[HSE06@PBE] LuF3 (P-3m1, no. 164): calculated minimum direct band gap = 10.21 eV
[r2SCAN+D3(BJ)] TiBr4 (C2/c, no. 15), +1.2% biaxial strain in the (001) plane: calculated minimum direct band gap = 2.096 eV
[DFT-LDA] ZrO2 (P42/nmc), at 8 GPa: calculated minimum direct band gap = 4.123 eV [observed: ZrO2 (tetragonal, P42/nmc): smallest direct gap = 5.87 eV (film, nanostructure, 5 nm layers in Al2O3 nanolaminate, Al2O3 absorption subtracted, optical transmission and reflection)]
[GW (G0W0 from PBE)] AsF5 (I4/m), +1% biaxial strain in the (001) plane: calculated minimum direct band gap = 7.905 eV
[HSE06@PBE] Cs4SnO4 (P-1, no. 2), on the lattice of Rb4SnO4: calculated minimum direct band gap = 4.365 eV
[PBE0@PBE] β-Si3N4 (P63/m), +2.25% biaxial strain in the (11-20) plane, other dimensions held: calculated minimum direct band gap = 6.442 eV [observed: unstrained Si3N4 (cubic spinel, Fd-3m): band gap = 4.8 eV (powder, soft X-ray absorption and emission spectroscopy)]
[WC] LaLuO3 (P3m1, no. 156), -1% biaxial strain in the (0001) plane: calculated minimum direct band gap = 4.343 eV [observed: LaLuO3 (Pnma): optical gap = 5.6 eV (at an unstated temperature, on a single crystal)]
[HSE06 hybrid DFT] In2YAlN4 (Pm, no. 6): calculated minimum direct band gap = 1.710 eV
[PBE0] InAl5N6 (R32, no. 155): calculated minimum direct band gap = 4.062 eV
[GLLB-SC] Hf2N2O (Cc, no. 9): calculated minimum direct band gap = 4.418 eV
[HSE06@PBE] ordered Ga0.75Al0.25N (P-43m, no. 215): calculated minimum direct band gap = 3.642 eV [observed: Ga0.75Al0.25N (alloy, P63mc): band gap = 3.95 eV (film, 106 nm, 300 K, spectroscopic ellipsometry)]
[HSE06@PBE] SnHf3O8 (C2/m, no. 12), on the lattice of SnGe3O8 (remark: doubtful: the cells may differ in a second way, such as a distortion that only some of them made, so their differences needn't come from the stated change): calculated minimum direct band gap = 5.605 eV
[HSE06@PBE] Ga2AlN3 (Imm2, no. 44), +1% uniaxial strain along [010]: calculated minimum direct band gap = 3.749 eV [observed: Ga2AlN3 (alloy, P63mc): band gap = 4.09 eV (film, photoluminescence peak)]
[r2SCAN meta-GGA] ordered Sc0.5Al0.5N (C2/m, no. 12): calculated minimum direct band gap = 2.176 eV
[B3PW91] 1T-HfSe2 (P-3m1), +0.75% shear strain between [11-20] and [0001]: calculated minimum direct band gap = 2.567 eV [observed: unstrained HfSe2 (1T, P-3m1): smallest direct gap = 2.02 eV (reflectivity)]
[DFT-LDA] wurtzite MgTe (P63mc, no. 186): calculated minimum direct band gap = 2.137 eV [observed: band gap = 3.49 eV (β, wurtzite, direct)]